[GGA-PBEsol] ordered Ag2MgIn0.5Ga0.5 [P4/mmm] (remark: without LO-TO splitting): highest-frequency Γ mode without LO–TO splitting = 244 cm^-1
[PBEsol+DMFT] CaYNi2 [P4/mmm]: largest long-lived d-shell local moment in the paramagnetic state = 0.053 μB, largest instantaneous d-shell magnetic moment = 0.945 μB, quasiparticle mass enhancement = 1.182
[r²SCAN] Cr5Cu [Cmmm]: mean atomic volume = 11.4 A^3/atom
[PET-OMat-S (machine-learned potential)] Au3Cu [Pm-3m], +3.6% shear strain between [110] and [001]: min. optical phonon freq. at Γ (imag. as negative) = 70.09 cm^-1
[LDA] CsK3Au2As2 [Pm]: theoretical lowest direct bandgap = 0.762 eV
[GGA-PBEsol] NbRhCoNi3 [R3m] (remark: not the ground state): mean atomic volume = 11.8 A^3/atom
[HSE] SrNiF6 [R-3]: theoretical energy band gap = 4.38 eV
[GGA-PBEsol] YVO4 [I41/amd]: incompressibility = 138 GPa [observed: bulk modulus = 130 GPa (powder, high-pressure X-ray diffraction in nitrogen)]